Pd6SrSb4 (P-6m2, no. 187) by DFT-PBEsol => lattice constant a 7.620 angstrom, c lattice constant 4.237 angstrom
HfTe (P-6m2, no. 187) by DFT-r2SCAN => lattice constant a 3.751 angstrom, c lattice constant 3.849 angstrom, ρ 10.84 g/cm3, average nearest-neighbor distance ⟨dNN⟩ 2.897 angstrom, mean separation ⟨d⟩ between hafnium and its 6 closest neighbors 2.897 angstrom
ordered In0.5Al2.5N2P (Cm, no. 8) by DFT-PBEsol => lattice constant a 12.77 angstrom, b lattice parameter 3.374 angstrom, c lattice constant 8.161 angstrom
Fe2AlGe (P4/mmm) by DFT-PBEsol => lattice constant a 3.990 angstrom, c lattice constant 2.847 angstrom
AlGaLa (P63/mmc, no. 194), Ge dopant on an Al site, sublattice concentration 1/8 by DFT-r2SCAN => lattice constant a 4.339 angstrom, c lattice constant 9.017 angstrom, average distance from the dopant site to its 3 nearest neighbors 2.538 angstrom, atomic volume change ΔΩ/Ω0 -0.870 %
Co12Ta6AsP11 (P31m, no. 157) by DFT-r2SCAN => lattice constant a 6.237 angstrom, c lattice constant 11.66 angstrom
AgMg2Ca3 (P4/mmm, no. 123) by DFT-r2SCAN => lattice constant a 3.824 angstrom, c lattice constant 11.92 angstrom, ρ 2.637 g/cm3, average nearest-neighbor distance ⟨dNN⟩ 3.316 angstrom, minimum nearest-neighbour distance 3.234 angstrom
CaC4O4 (I41/amd, no. 141) by DFT-HSE06 => lattice constant a 6.929 angstrom, c lattice constant 10.23 angstrom [experimental value: a = 6.878, c = 10.201 Å (SrADC type, tetragonal, 300 K, X-ray diffraction)]
chalcopyrite ZnSiP2 (I-42d), Ru substituting for Zn, 6.25% Ru by DFT-r2SCAN => lattice constant a 5.385 angstrom, c lattice constant 10.42 angstrom, average distance from the dopant site to its 4 nearest neighbors 2.298 angstrom, atomic volume change ΔΩ/Ω0 -0.156 %
AlGa4InSb6 (Pm, no. 6), Ge dopant on an Al site, sublattice concentration 1/4 by DFT-r2SCAN => lattice constant a 7.650 angstrom, b lattice parameter 4.405 angstrom, c lattice constant 10.74 angstrom, average distance from the dopant site to its 4 nearest neighbors 2.712 angstrom, atomic volume change ΔΩ/Ω0 0.746 %
In3Se2S2 (R3m) by DFT-r2SCAN => lattice constant a 8.028 angstrom, c lattice constant 19.48 angstrom
HfAgZn (I4mm) by DFT-PBEsol => lattice constant a 3.052 angstrom, c lattice constant 10.97 angstrom
ordered Hf0.5Zr0.5S1.25Se0.75 (P3m1, no. 156), As dopant on a S site (site 5 of 5), sublattice concentration 1/15 by r2SCAN+D3(BJ) => lattice constant a 3.707 angstrom, c lattice constant 23.80 angstrom, average distance from the dopant site to its 3 nearest neighbors 2.673 angstrom, atomic volume change ΔΩ/Ω0 0.093 %
laitakarite (Bi4Se3), Cd dopant on a Bi site (3-fold site), sublattice concentration 1/16 by r2SCAN+D3(BJ) => lattice constant a 4.212 angstrom, c lattice constant 41.37 angstrom, average distance from the dopant site to its 3 nearest neighbors 3.074 angstrom, atomic volume change ΔΩ/Ω0 -1.096 %
ZrRh6Ge4 (P-6m2) by DFT-r2SCAN => lattice constant a 7.151 angstrom, c lattice constant 3.738 angstrom
RhZr3N, film with its surfaces parallel to the (110) planes, ≈9-Å-thick layer, indices in the ordered crystal's lattice basis by DFT-PBEsol => lattice constant a 5.943 angstrom, b lattice parameter 8.828 angstrom, average nearest-neighbor distance ⟨dNN⟩ 2.275 angstrom, thickness between the outermost atoms 8.263 angstrom
ordered In0.875Al0.125P0.25Sb0.75 (Pm, no. 6), Mg dopant on an In site (site 3 of 7), sublattice concentration 1/14 by DFT-r2SCAN => lattice constant a 8.988 angstrom, b lattice parameter 4.423 angstrom, c lattice constant 12.77 angstrom, average distance from the dopant site to its 4 nearest neighbors 2.745 angstrom, atomic volume change ΔΩ/Ω0 -0.680 %
Pd4Sr2As3 (I-4m2, no. 119), In dopant on a Pd site (3-fold site), sublattice concentration 1/20 by DFT-r2SCAN => lattice constant a 4.348 angstrom, c lattice constant 20.02 angstrom, average distance from the dopant site to its 3 nearest neighbors 2.715 angstrom, atomic volume change ΔΩ/Ω0 0.971 %
triclinic WCuO4, Nb dopant on a W site, sublattice concentration 1/4 by DFT-r2SCAN (remark: not the ground state) => lattice constant a 4.724 angstrom, b lattice parameter 4.903 angstrom, c lattice constant 5.861 angstrom, average distance from the dopant site to its 6 nearest neighbors 2.014 angstrom, atomic volume change ΔΩ/Ω0 0.294 %
B20 RuSi, F dopant on a Si site, sublattice concentration 1/16 by DFT-r2SCAN => lattice constant a 4.708 angstrom, average distance from the dopant site to its 13 nearest neighbors 2.747 angstrom, atomic volume change ΔΩ/Ω0 -0.109 %
Ag4InBi (F-43m), Cd substituting for In, 1 in 4 by DFT-r2SCAN => lattice constant a 7.936 angstrom, average distance from the dopant site to its 16 nearest neighbors 3.319 angstrom, atomic volume change ΔΩ/Ω0 -0.731 %
Fe4CoNi11 (P4/mmm), Cu substituting for Fe (site 3 of 3), 12.5% Cu by DFT-PBEsol => lattice constant a 3.487 angstrom, c lattice constant 13.96 angstrom, average distance from the dopant site to its 12 nearest neighbors 2.474 angstrom, atomic volume change ΔΩ/Ω0 0.085 %
Al2La3O7 (I4/mmm, no. 139), In dopant on an Al site, sublattice concentration 1/8 by DFT-r2SCAN => lattice constant a 3.824 angstrom, c lattice constant 20.27 angstrom, average distance from the dopant site to its 6 nearest neighbors 2.082 angstrom, atomic volume change ΔΩ/Ω0 3.060 %
ZnAgSc2 (P4/mmm, no. 123) by DFT-r2SCAN => lattice constant a 3.380 angstrom, c lattice constant 6.709 angstrom
Ag3PS4 (Pmn21, no. 31), Mo dopant on a P site, sublattice concentration 1/4 by DFT-r2SCAN => lattice constant a 7.702 angstrom, b lattice parameter 6.859 angstrom, c lattice constant 6.622 angstrom, average distance from the dopant site to its 4 nearest neighbors 2.248 angstrom, atomic volume change ΔΩ/Ω0 1.848 %
W3TaS4Se4 (Cm, no. 8), Sb dopant on a Se site (site 1 of 4), 12.5% Sb substitution by r2SCAN+D3(BJ) => lattice constant a 25.87 angstrom, b lattice parameter 3.262 angstrom, c lattice constant 5.655 angstrom, average distance from the dopant site to its 3 nearest neighbors 2.800 angstrom, atomic volume change ΔΩ/Ω0 1.532 %
AlRbS2 (Ama2, no. 40) by DFT-HSE06 => lattice constant a 5.817 angstrom, b lattice parameter 12.44 angstrom, c lattice constant 7.188 angstrom
Al6AuBa (P4/mmm, no. 123), Ga dopant on an Al site (5-fold site), sublattice concentration 1/24 by DFT-r2SCAN => lattice constant a 4.451 angstrom, c lattice constant 8.514 angstrom, average distance from the dopant site to its 5 nearest neighbors 2.656 angstrom, atomic volume change ΔΩ/Ω0 -0.463 %
Rh4Mo (I4/m, no. 87) by DFT-r2SCAN => lattice constant a 6.045 angstrom, c lattice constant 3.835 angstrom, ρ 12.03 g/cm3, average nearest-neighbor distance ⟨dNN⟩ 2.674 angstrom, minimum nearest-neighbour distance 2.670 angstrom
CoSe2, film with its surfaces parallel to the (100) planes, ~9 Å thick by DFT-PBEsol => lattice constant a 3.524 angstrom, b lattice parameter 4.777 angstrom, average nearest-neighbor distance ⟨dNN⟩ 2.283 angstrom, thickness between the outermost atoms 7.454 angstrom
NbB2 (P-3m1, no. 164), Pb dopant on a Nb site, sublattice concentration 1/18 by DFT-r2SCAN => lattice constant a 3.099 angstrom, c lattice constant 3.412 angstrom, average distance from the dopant site to its 12 nearest neighbors 2.557 angstrom, atomic volume change ΔΩ/Ω0 2.433 %
lithium niobate-type TiMgO3, Na dopant on a Mg site, sublattice concentration 1/8 by DFT-r2SCAN => lattice constant a 5.100 angstrom, c lattice constant 13.75 angstrom, average distance from the dopant site to its 6 nearest neighbors 2.280 angstrom, atomic volume change ΔΩ/Ω0 1.280 %